| Crystal | Symmetry | Case | expt. | Theory | Remark | Result |
|---|---|---|---|---|---|---|
| Ag8Pb | I4/mmm, tetragonal | - | - | EAM (force field) | - | elastic constant C44 31.40 GPa; ν_VRH 0.400; longitudinal acoustic velocity (polycrystalline average) 3.208 km s⁻¹; transverse acoustic velocity vT in polycrystalline form 1.307 km s⁻¹; θD from elastic constants 166.6 K |
| Hf3VCo2Ge3 | Amm2, orthorhombic | - | - | HSE12s+SOC | - | electronic density of states near the Fermi level (within about 0.2 eV) 0.299 states/eV per atom |
| Cu2Al3 | P-3m1, trigonal | +2.4% uniaxial strain along [1-100] | - | PET-OMAD-S (machine-learned potential) | - | E(ε) − E(0) 2.190 meV per atom; axial stress under uniaxial loading (tensile positive) 1.801 GPa |
| TiP | I41md, tetragonal | - | - | SOGGA11 | - | calculated band-gap energy 0.00 eV |
| AlGaSSe2 | Pmm2, orthorhombic | - | - | PBEsol0 | - | calculated band-gap energy 3.70 eV |
| Ti2ZnGa3 | Cmmm | -1.5% uniaxial strain along [100] | - | MACE-MPA-0 (machine-learned potential) | - | atomic volume 15.4 Å³/atom |
| Pd5Au | P4/mmm, tetragonal | - | - | EAM (force field) | - | polycrystalline shear modulus in the Voigt-Reuss-Hill approximation 43.93 GPa; Hill-averaged Young's modulus 122.2 GPa; elastic constant C11 258.8 GPa; elastic constant C12 131.5 GPa; elastic constant C13 170.6 GPa; elastic constant C33 220.1 GPa |
| ordered Zn1.5Cd0.5GaNO2 | P1, triclinic | +1.5% uniaxial strain along [100], other dimensions held | - | vdW-DF2 | - | calculated minimum direct band gap 0.885 eV |
| orthorhombic MgSiN2 | - | at 4 GPa | MgSiN2 (Pna21): a = 5.272, b = 6.473, c = 4.986 Å (300 K, time-of-flight neutron powder diffraction, on the paper's own axes); MgSiN2 (Pna21) at ambient pressure: density 3.12 g/cm³ (X-ray density, X-ray powder diffraction) | DFT-HSE06 | - | unit cell dimension a 5.225 Å; unit cell dimension b 6.409 Å; cell parameter along the c axis 4.940 Å; theoretical density 3.228 g/cm3; average nearest-neighbor distance 1.809 Å; shortest Mg–X distance (X in the first shell) 2.049 Å |
| Sr3Cu2Zn2As4 | P-3m1, trigonal | - | - | DFT-HSE06 | - | calculated band-gap energy 0.56 eV |
| α-Mg2C3 | - | -2% biaxial strain in the (001) plane | - | PET-OMat-S (machine-learned potential) | - | atomic volume 12.6 Å³/atom |
| GdHgAsO | P4/nmm | - | - | LDA+U+SOC | - | calculated band-gap energy 0.15 eV |
| Hg2NI | P63/mmc, hexagonal | on the lattice of Hg2NBr | - | DFT-HSE06 | - | electron effective mass m* 0.24 mₑ |
| MgGe2 | P6/mmm, hexagonal | - | - | WC | - | electronic density of states near the Fermi level (within about 0.2 eV) 0.412 states/eV per atom; Fermi-surface average of vF 11.11 10⁵ m/s; energy difference ΔE with respect to the R-3m phase 82.89 meV per atom |
| ordered CoRuGe0.5Si0.5 | P4mm, tetragonal | - | - | DFT-r2SCAN | doubtful; without LO-TO splitting | maximum zone-center phonon frequency (no LO-TO splitting) 383 cm-1 |
| Ta3MoN2 | P3m1 | - | - | r2SCAN+rVV10 | - | electronic density of states near the Fermi level (within about 0.2 eV) 0.495 states/eV per atom |